B2 BeNi, +1.6% biaxial strain in the (001) plane | GGA-PBEsol | D_calc 6.430 g/cm^3 | average nearest-neighbor distance ⟨d_NN⟩ 2.248 Å | shortest Be–neighbor distance in the first coordination shell 2.248 Å | distance from beryllium to the furthest atom in its first coordination sphere 2.248 Å | perpendicular strain ε_⊥ along the (001) normal -1.779 % [experiment: unstrained BeNi (B2, Pm-3m): density 6.25 g/cm³]
Bi2In4SeTe8 [Cm] | r2SCAN+D3(BJ) | D_calc 6.817 g/cm^3 | average nearest-neighbor distance ⟨d_NN⟩ 2.900 Å | lattice constant a 22.23 Å | b 4.269 Å | cell parameter along the c axis 11.30 Å | cell angle beta (conventional cell) 116.0 degrees
HfSiGe2 [Pm] | GGA-PBE | D_calc 6.799 g/cm^3 | average nearest-neighbor distance ⟨d_NN⟩ 2.535 Å | lattice constant a 3.024 Å | b 4.034 Å | cell parameter along the c axis 7.136 Å | cell angle beta (conventional cell) 99.21 degrees
NaGaTe2 [I4/mcm] | GGA-PBEsol | D_calc 5.230 g/cm^3 | average nearest-neighbor distance ⟨d_NN⟩ 2.832 Å | lattice constant a 8.093 Å | cell parameter along the c axis 6.747 Å | mean distance d_avg of the 4 nearest atoms from the Ga site 2.652 Å [experiment: a = 8.22 Å]
cobalt aluminate [Fd-3m] | GGA-PBEsol (remark: not the ground state) | D_calc 4.430 g/cm^3 | mean distance d_avg of the 6 nearest atoms from the Al site 1.918 Å [experiment: density 4.37 g/cm³ (293 K)]
ordered Cd0.75Zn0.25Te [P3m1] | GGA-PBE | D_calc 5.481 g/cm^3 | average nearest-neighbor distance ⟨d_NN⟩ 2.795 Å | lattice constant a 4.593 Å | cell parameter along the c axis 15.14 Å | mean distance d_avg of the 4 nearest atoms from the Te site 2.823 Å
Mg3Au3GaSb [R3m] | GGA-PBE | D_calc 8.534 g/cm^3 | average nearest-neighbor distance ⟨d_NN⟩ 2.742 Å | lattice constant a 4.530 Å | cell parameter along the c axis 28.10 Å | average distance from the Mg site to its first coordination shell 3.098 Å
Mo2MnFe [P4/mmm] | GGA-PBEsol | D_calc 9.665 g/cm^3 | average nearest-neighbor distance ⟨d_NN⟩ 2.566 Å | lattice constant a 2.980 Å | cell parameter along the c axis 5.854 Å | mean distance d_avg of the 8 nearest atoms from the Mo site 2.566 Å
In3B3Sb5As [P3m1] | GGA-PBE | D_calc 6.102 g/cm^3 | average nearest-neighbor distance ⟨d_NN⟩ 2.504 Å | lattice constant a 3.493 Å | cell parameter along the c axis 27.32 Å | average distance from the Sb site to its first coordination shell 2.566 Å
LuNaH2F2 [R3m] | PBE+D3(BJ) | D_calc 5.136 g/cm^3 | average nearest-neighbor distance ⟨d_NN⟩ 2.184 Å | lattice constant a 3.748 Å | cell parameter along the c axis 18.98 Å | mean distance d_avg of the 3 nearest atoms from the Na site 2.398 Å
cubic SrTiO3 [Pm-3m], +0.8% biaxial strain in the (001) plane | GGA-PBE | D_calc 4.922 g/cm^3 | average nearest-neighbor distance ⟨d_NN⟩ 2.137 Å | shortest O–neighbor distance in the first coordination shell 1.961 Å | distance from oxygen to the furthest atom in its first coordination sphere 1.986 Å | perpendicular strain ε_⊥ along the (001) normal -0.487 % [experiment: unstrained SrTiO3 (perovskite, Pm-3m): density 5.12 g/cm³ (from unit-cell volume)]
TaSi2CGe2 [P3m1] | GGA-PBEsol | D_calc 7.095 g/cm^3 | average nearest-neighbor distance ⟨d_NN⟩ 2.187 Å | lattice constant a 3.081 Å | cell parameter along the c axis 11.23 Å | mean distance d_avg of the 10 nearest atoms from the Ta site 2.911 Å
ilmenite-type NaNbO3 [R-3] | GGA-PBE | D_calc 4.083 g/cm^3 | average nearest-neighbor distance ⟨d_NN⟩ 1.999 Å | lattice constant a 5.387 Å | cell parameter along the c axis 15.91 Å | minimum distance from Nb to any other atom 1.900 Å [experiment: a = 5.343, c = 15.649 Å (time-of-flight powder neutron diffraction); NaNbO3 (orthorhombic, Pbcm): density 4.55 g/cm³]
Ba6SnPbO2 [Fm-3m] | GGA-PBE | D_calc 5.775 g/cm^3 | mean distance d_avg of the 2 nearest atoms from the Ba site 2.769 Å
lead chloride [P63mc] | rev-vdW-DF2 | D_calc 5.026 g/cm^3 | average nearest-neighbor distance ⟨d_NN⟩ 2.923 Å | lattice constant a 4.396 Å | mean distance d_avg of the 3 nearest atoms from the Cl site 2.926 Å [experiment: PbCl2 (Pnma): density 5.85 g/cm³ (specific gravity)]
ordered ReS0.25Se1.25Te0.5 [Pm] | PBE+D3(BJ) | D_calc 9.593 g/cm^3 | average nearest-neighbor distance ⟨d_NN⟩ 2.507 Å | lattice constant a 5.963 Å | b 3.157 Å | cell parameter along the c axis 13.12 Å | cell angle beta (conventional cell) 90.32 degrees